First-principles data

formula & symmetry & observed & theory & atomic volume [Å³/atom] \\
\hline
Cu2MoO5 & C2/m & - & r2SCAN meta-GGA & 13.3 \\
Fe2RhCl8 & Cm & - & r2SCAN+U+rVV10 & 24.8 \\
RbTl2TaTe4 & I222 & - & r2SCAN+rVV10 & 39.6 \\
ZnPo & F-43m & volume = 31.39 Å³/atom (diffraction) & r2SCAN+rVV10 & 31.1 \\
C11H11FN2O & P21 & - & r2SCAN+rVV10 & 8.9 \\
Li2Dy2HfS6 & C2/m & - & r2SCAN meta-GGA & 21.6 \\
AgAsS2O8 & R-3 & - & r2SCAN meta-GGA & 12.2 \\
Eu2PdSi3 & P6/mmm & volume = 21.77 Å³/atom (diffraction) & r2SCAN meta-GGA & 21.4 \\
Mo8Mn & I4/mmm & - & r2SCAN meta-GGA & 15.4 \\
RbVBP2O8(OH) & P21/c & - & r2SCAN+U & 12.4 \\
BaSrEuBiO6 & P-1 & - & r2SCAN meta-GGA & 15.8 \\
La6Si2Bi & Immm & - & r2SCAN meta-GGA & 31.4 \\
YCu2Sn2 & P4/nmm & - & r2SCAN meta-GGA & 20.2 \\
Ba2AlZrS5 & Cmc21 & - & r2SCAN+rVV10 & 24.8 \\
Ba5Sr6Ca & Immm & - & r2SCAN meta-GGA & 59.6 \\
Na4TlY3O8 & R-3m & - & r2SCAN meta-GGA & 13.7 \\
Fe2CoSi & Immm & - & r2SCAN meta-GGA & 11.1 \\
(NH4)2Mg3(SO4)3(OH)2·2H2O & Cmc21 & volume = 8.91 Å³/atom (296 K, diffraction) & r2SCAN+rVV10 & 8.6 \\
RhPtZnGa & Pmmm & - & r2SCAN meta-GGA & 13.9 \\
Na2LiCuO2 & P42/mnm & - & r2SCAN meta-GGA & 13.5 \\
Sc2Pt2Zn3 & C2/m & - & r2SCAN meta-GGA & 16.9 \\
CuSe6F2 & P-1 & - & r2SCAN+rVV10 & 22.1 \\
La2Au3Zn & Fmmm & - & r2SCAN meta-GGA & 23.8 \\
Co2PdPt9 & P4/mmm & - & r2SCAN meta-GGA & 14.7 \\